Calculated properties

Calculations on Co3N [P6322] with PET-OMat-S (machine-learned potential) yield an atomic volume of 10 Å³/atom.

With DFT-r2SCAN, we obtain for hexagonal Ca₂NCl (calcium nitride chloride) [P6₃/mmc] an atomic volume of 19 Å³/atom.

With DFT (LDA), we obtain for monoclinic PbGeS₂Se₂ [C2/m] an atomic volume of 21 Å³/atom.

Calculations on tetragonal Ga₄SiGeSe₂ [I-4] with r2SCAN+D3(BJ) yield an atomic volume of 23 Å³/atom.

Calculations on L21 Fe₂MnGa with rMS-RPBEl (remark: not the ground state; doubtful) yield an atomic volume of 12 Å³/atom.

With vdW-DF2, we obtain for hexagonal BaCdOPo [P6₃mc] (+1.5% isotropic strain within the (10-10) plane) an atomic volume of 33 Å³/atom.

Calculations on rhombohedral VTa₂N₃ [R32] with DFT (LDA) yield an atomic volume of 10 Å³/atom.

With DFT-PBEsol, we obtain for triclinic CsTaOBrCl₃ [P1] an atomic volume of 29 Å³/atom.

With DFT-PBEsol, we obtain for orthorhombic SrAg₂GaGe [Imm2] an atomic volume of 21 Å³/atom.

Experimentally, HgTe (F-43m) has a volume of 33.70 Å³/atom (diffraction). With Stillinger-Weber (force field), we obtain for cubic mercury telluride [F-43m] an atomic volume of 34 Å³/atom.

Calculations on rhombohedral Ga₂Al₃N₅ [R3m] (at 2 gigapascals) with DFT-PBEsol yield an atomic volume of 11 Å³/atom.

Calculations on trigonal GeSi₁₀C [P3m1] with rVV10 yield an atomic volume of 19 Å³/atom.

Experiment gives unstrained V3Ir (Pm-3n) a volume of 13.70 Å³/atom (diffraction). Calculations on A15 V₃Ir (+3% strain applied along the [001] axis) with DFT-r2SCAN yield an atomic volume of 14 Å³/atom.

Calculations on tetragonal NaCd₂AlS₄ [I-42m] with DFT-HSE06 yield an atomic volume of 24 Å³/atom.

With DFT-r2SCAN, we obtain for trigonal ScIn₂N₃ [P-3m1] an atomic volume of 12 Å³/atom.

With r2SCAN+rVV10, we obtain for monoclinic TlGaSSe [C2/m] (+1.5% strain applied along the [100] axis) an atomic volume of 24 Å³/atom.